Computed values

Cu3Au-type Pt3Cd
functional: LDA
electronic density of states near the Fermi level (within about 0.2 eV): 1.002 states/eV per atom

spinel sodium tungstate
functional: HSE06
calculated largest spacing between adjacent energy levels near the Fermi level: 6.753 eV
calculated energy gap between occupied and unoccupied states: 6.753 eV

PbSnO2 (Imma), sheet, 2 layers
functional: LDA
IP: 4.55 eV

(100)-oriented tetragonal PdAu surface (No. 129), 8.6 Å film
functional: PET-OMAD-S (machine-learned potential)
surface energy γ: 1.61 J/m²

monoclinic Pb6Se2STe3 (No. 8)
functional: PBEsol
ΔHf: -0.45 eV per atom

(11-20)-oriented trigonal GaAlNP surface (No. 156), 5.2 Å film
functional: HSE06
electron affinity (EA): 3.72 eV

monoclinic LuScTi2O7 (No. 5), vanadium dopant on a titanium site, 25% V
functional: HSE06
calculated energy gap between occupied and unoccupied states: 2.840 eV
net magnetic moment of the simulation cell (spin only): 1 μB
largest local magnetic moment (spin contribution): 0.937 μB

(11-20)-oriented trigonal ordered K0.5Li0.5NbSe2 surface (No. 164), 8.8 Å film
functional: PBEsol
mean nearest-neighbour (NN) spacing: 2.578 Å
film thickness measured between the outermost atomic centers: 12.43 Å
shortest interatomic contact: 2.401 Å

trigonal HfTi2N3 (No. 164)
functional: PBEsol
a-axis lattice constant: 3.061 Å
c-axis length: 7.412 Å

(11-20)-oriented rhombohedral CoPt2NiSi2 surface (No. 160), 7.7 Å film
functional: PBE
surface energy γ: 1.84 J/m²

tetragonal ThCo2Si2 (No. 139), gallium dopant on a silicon site (Ga_Si), 1 in 10
functional: PBEsol
remark: doubtful: the average over energy may be far from the value at the Fermi level itself, and can even change the other way
spin polarization near EF: 16.65 %

(100)-oriented tetragonal Ga3P2As surface (No. 119), 5.8 Å film
functional: PW91
remark: doubtful: it includes the strain energy of another functional's geometry
surface energy γ: 0.72 J/m²

KBiS2 (R-3m), neutral Bi-on-S antisite, 28-atom cell
functional: PBEsol
net magnetic moment of the simulation cell (spin only): 0.987 μB
largest local magnetic moment (spin contribution): 0.207 μB

Hf3ZrO8 (Pmm2)
functional: r2SCAN
calculated largest spacing between adjacent energy levels near the Fermi level: 4.978 eV
calculated energy gap between occupied and unoccupied states: 4.978 eV

rocksalt lead selenide (No. 225)
functional: PET-MAD-S 1.6 (machine-learned potential)
V/N: 29.6 Å³ per atom
measured: volume 28.71 Å³/atom (diffraction)

monoclinic InGaAlP3 (No. 8)
functional: r2SCAN+D3(BJ)
calculated E_gap: 1.84 eV